Calculated properties

| Compound | Space group | System | Theory | Remark | Result | measured |
|---|---|---|---|---|---|---|
| monoclinic MnTa2O6 | C2/m | on the lattice of MnV2O6 | r2SCAN meta-GGA | - | mean distance to the nearest neighbour 1.856 Å; mean distance from the Ta site to its 4 nearest neighbours 1.855 Å | - |
| tetragonal ScPdGa5 | P4/mmm | - | MS1 | - | volume 17.1 Å³ per atom | - |
| LiNaGa2S4 | I-4 | - | HSE06 hybrid DFT | - | formation energy -1.11 eV per atom | - |
| tetragonal CaYPt2 | P4/mmm | +0.75% uniaxial strain along [001] | DFT-LDA | - | volume 20.0 Å³ per atom | - |
| CaYCuAl | F-43m | - | DFT (PBEsol) | - | elastic constant C44 43.29 GPa; Drude plasma energy (mean over directions) 4.548 eV; resistivity times mean free path, ρλ (mean over directions) 12.35 10⁻¹⁶ Ω m²; Poisson's ratio (Hill average) 0.291; longitudinal speed of sound in a polycrystal 4.782 km/s; transverse speed of sound in a polycrystal 2.598 km/s | - |
| trigonal BaTa2O6 | P-31m | - | r2SCAN meta-GGA | - | hole mass (harmonic mean over directions) 1.122 m_e | - |
| trigonal SbSI | P3m1 | - | HSE06+D3 | - | volume 31.4 Å³ per atom | SbSI (Pnma): volume 29.49 Å³/atom (diffraction) |
| monoclinic Au2SiSe3 | Cc | - | HSE06 hybrid DFT | - | lowest optical phonon at the zone centre (negative if imaginary) 29.61 cm⁻¹ | - |
| Na2CuAsSe4 | I-42m | - | MACE-MPA-0 (machine-learned potential) | doubtful: the cell is unstable against strain in DFT | elastic constant C44 4.01 GPa; Poisson's ratio (Hill average) 0.386; longitudinal speed of sound in a polycrystal 3.168 km/s; transverse speed of sound in a polycrystal 1.368 km/s; elastic Debye temperature 152.2 K | - |
| Ca4AsPO | I4mm | - | DFT (PBEsol) | - | lowest optical phonon at the zone centre (negative if imaginary) 102.6 cm⁻¹; mean electronic relative permittivity 7.860; mean lattice thermal conductivity at 300 K 1.973 W/(m K); lattice thermal conductivity across the c axis at 300 K 2.198 W/(m K); lattice thermal conductivity along the c axis at 300 K 1.522 W/(m K); mean lattice thermal conductivity at 300 K with a single isotope of each element 1.982 W/(m K) | - |
| rhombohedral Rb4KH5 | R-3m | -2% biaxial strain in the (0001) plane | PET-OMat-S (machine-learned potential) | - | energy relative to the unstrained cell 1.765 meV/atom; mean in-plane stress, positive in tension -0.547 GPa | - |
| trigonal Mg3ZnSi2O8 | P-3m1 | - | DFT (PBEsol) | - | electron effective mass 0.39 electron masses | - |
| monoclinic Sc4AsSbPBi | P2/m | - | SCAN+rVV10 | - | formation energy -1.17 eV per atom | - |
| cubic Zr6RhNi | Pm-3 | on the lattice of Nb6RhNi | r2SCAN meta-GGA | doubtful | phonon-limited resistivity at 300 K 75.8 μΩ cm | - |
| rhombohedral MgCd3STe3 | R3m | - | r2SCAN+D4 | - | calculated band gap 0.95 eV | - |
| tetragonal Mo4Cu | I4/m | - | r2SCAN meta-GGA | - | resistivity times mean free path, ρλ (along c) 7.430 10⁻¹⁶ Ω m² | - |
| L12 TaRh3 | - | -3.6% uniaxial strain along [110], other dimensions held | DFT (PBEsol) | - | lowest optical phonon at the zone centre (negative if imaginary) 135.0 cm⁻¹ | - |
| rhombohedral LaIrH6 | R-3m | - | r2SCAN+D3(BJ) | - | hole mass (harmonic mean over directions) 0.461 m_e | - |
| cubic LaSc3S4 | Pm-3m | +1.5% biaxial strain in the (001) plane, other dimensions held | HSE12 | - | density of states within about 0.2 eV of the Fermi level 0.450 states/eV per atom; energy relative to the unstrained cell 7.174 meV/atom; mean in-plane stress, positive in tension 3.676 GPa | - |
| HfCuGa | P-6m2 | - | r2SCAN meta-GGA | - | density of states within about 0.4 eV of the Fermi level 0.340 states/eV per atom; highest zone-centre vibration of the computed cell 255.7 cm⁻¹ | - |
| tetragonal CuY3N2S2 | P-4m2 | - | DFT (PBEsol) | doubtful | mean electronic relative permittivity 8.341; long-wavelength refractive index (mean over directions) 2.888 | - |
| monoclinic Ti4Co7Ni | P2/m | - | PBEsol+SOC | doubtful: it includes the strain energy of another functional's geometry | energy of mixing from TiCo2 and TiNi2 in the Fd-3m structure 4.750 meV/atom | - |
| orthorhombic SiTe2 | Ibam | +0.75% biaxial strain in the (001) plane | r2SCANh | - | calculated band gap 0.97 eV | - |
| Cs4BeAs2 | R-3m | - | LAK | - | electron effective mass 0.34 electron masses | - |
| rhombohedral Rb2InSbI6 | R3 | at 1 GPa | r2SCAN meta-GGA | without LO-TO splitting | highest zone-center phonon 117 cm⁻¹ | - |
| tetragonal MoPtAl2 | P4/mmm | - | HSEsol+SOC | - | volume 14.3 Å³ per atom | - |
| tetragonal BaCuSn3 | I4mm | - | TM | - | density of states within about 0.4 eV of the Fermi level 0.293 states/eV per atom | - |
| M-YTaO4 | C2/c | - | DFT-LDA | - | volume 11.7 Å³ per atom | YTaO4 (P2/c): volume 12.21 Å³/atom (diffraction) |
| Cd2SrWO6 | C2/m | - | HSE06 hybrid DFT | - | volume 13.9 Å³ per atom | - |
| Al6P5As | C222 | +1.6% uniaxial strain along [010] | BEEF-vdW | - | energy relative to the unstrained cell 1.472 meV/atom; uniaxial stress, positive in tension 1.420 GPa | - |
| orthorhombic TiRh5 | Cmmm | - | HSE06 hybrid DFT | - | bulk modulus 268 GPa | - |
| rhombohedral Ti2VMo2 | R-3m | - | optB88-vdW | - | formation energy -0.09 eV per atom | - |